## Ti$_3$Cu$_4$ (I4/mmm)
AM05 results
remark: doubtful: the run may have ended in a false, metastable or unconverged electronic or spin state
DOS within ~0.2 eV of E$_F$: 0.601 states/eV per atom
largest single-site spin moment (m$_{max}$): 0.000 μB
expt.: ordered moment 0.17 μB (single crystal, for Ti, 5 K, single-crystal neutron diffraction)

## SrPd$_7$ (Fm$\bar{3}$m), same cell size and shape as CaPd$_7$
r2SCAN meta-GGA results
DOS within ~0.2 eV of E$_F$: 1.259 states/eV per atom